Ag2CdI4 (I-42m, no. 121) by HSEsol => volume 37.3 Å³/atom
CsFeCl4 (C2/m, no. 12) by r2SCAN+U+rVV10 => volume 26.0 Å³/atom; vs lab value: CsFeCl4 (Pnma): volume = 32.85 Å³/atom (diffraction)
Zr2V3Ga (P63/mmc, no. 194) by r²SCAN => volume 17.2 Å³/atom
Ti5Ge3 (P63/mcm, no. 193) by GGA-PBE => volume 16.2 Å³/atom; vs lab value: volume = 16.06 Å³/atom (diffraction)
RaMn3O6 (Cmcm, no. 63) by r²SCAN => volume 14.2 Å³/atom
CrO(OH)2 (P1, no. 1) by r²SCAN => volume 7.8 Å³/atom
MnTeO3 (P63mc, no. 186) by r2SCAN+U => volume 16.1 Å³/atom
Au2SiS4 (P2/c, no. 13) by r2SCAN+rVV10 => volume 24.1 Å³/atom